| Crystal | Space group | System | Functional | Remark | Result | expt. |
|---|---|---|---|---|---|---|
| scheelite-type LuVO₄ | - | +1.5% shear strain between [100] and [001] | DFT (PBEsol) | - | lowest zone-centre optic mode frequency (negative when imaginary) 110.7 cm⁻¹; relative permittivity ε_r (electronic contribution, averaged over directions) 5.339; directionally averaged long-wavelength refractive index 2.311 | - |
| Mg₂Zn₂SeTe₃ | Cm, monoclinic | - | DFT (r2SCAN) | - | atomic volume 29.4 Å³ per atom | - |
| intermetallic SrAgGa₂Sn | Imm2, orthorhombic | - | MGGAC | - | electronic density of states near the Fermi level (within about 0.2 eV) 0.311 states/eV per atom | - |
| zirconium palladium silicide (Zr₂PdSi₂) | P4/mbm, tetragonal | - | DFT (r2SCAN) | - | electronic density of states near the Fermi level (within about 0.2 eV) 0.369 states/eV per atom | - |
| gold iridium telluride (AuIrTe₂) | R3̄m, rhombohedral | - | DFT (PBEsol) | - | lowest zone-centre optic mode frequency (negative when imaginary) 53.49 cm⁻¹ | - |
| intermetallic Ti₆CuSn₂ | P6̄2m, hexagonal | - | MACE-MPA-0 (machine-learned potential) | - | lowest zone-centre optic mode frequency (negative when imaginary) 75.57 cm⁻¹ | - |
| Al₂PSb | P3m1, trigonal | +3% uniaxial strain along [11-20] | DFT (r2SCAN) | - | lattice constant a 4.103 Å; length of lattice vector c 6.758 Å; ρ_calc 3.418 g/cm³; mean nearest-neighbor separation 2.455 Å; minimum first-shell distance around P 2.382 Å; maximum distance from P to its first-shell neighbors 2.499 Å | - |
| intermetallic Sr₅Mg | P6̄2m, hexagonal | - | mBEEF | doubtful: the average over energy may be far from the value at the Fermi level itself, and can even change the other way | electronic density of states near the Fermi level (within about 0.2 eV) 0.936 states/eV per atom | - |
| intermetallic NiAg₂In | I4/mmm, tetragonal | on the lattice of AuAg2In | DFT (PBEsol) | doubtful | avg. Fermi velocity v_F 7.355 10⁵ m/s | - |
| magnesium mercury zinc sulfide (MgHg₂Zn₂S₅) | I4̄m2, tetragonal | - | PET-MAD-S 1.6 (machine-learned potential) | without LO-TO splitting | ω_max(Γ) 378 cm⁻¹ | - |
| nickel platinum nitride (Ni₃PtN) | Pm3̄m, cubic | - | DFT (PBEsol) | - | electronic density of states near the Fermi level (within about 0.4 eV) 1.399 states/eV per atom | - |
| AlB2-type TiB₂ | - | -2.25% uniaxial strain along [11-20] | WC | - | calculated bandgap energy 0.00 eV | unstrained TiB2 (P6/mmm): band gap = 0 eV (a metal, no gap) |
| ZnInAsSe | R3m | - | MACE-MPA-0 (machine-learned potential) | - | lowest zone-centre optic mode frequency (negative when imaginary) 43.58 cm⁻¹ | - |
| MgGeSb2 | I-42d | at 1.5 GPa | Hartree-Fock+SOC | - | lowest zone-centre optic mode frequency (negative when imaginary) 73.16 cm⁻¹ | - |
| NaAlMo2O8 | P-3m1 | - | PET-MAD-S 1.6 (machine-learned potential) | - | elastic modulus C44 15.43 GPa; ν_H 0.290; polycrystalline longitudinal sound velocity 4.908 km s⁻¹; isotropic aggregate V_S 2.667 km s⁻¹; Debye temperature from elastic constants 368.2 K | - |
| BI₃ | P6₃/m, hexagonal | at 2 GPa | rVV10 | - | atomic volume 32.8 Å³ per atom | BI3 (P63/m) at ambient pressure: volume = 38.48 Å³/atom (diffraction) |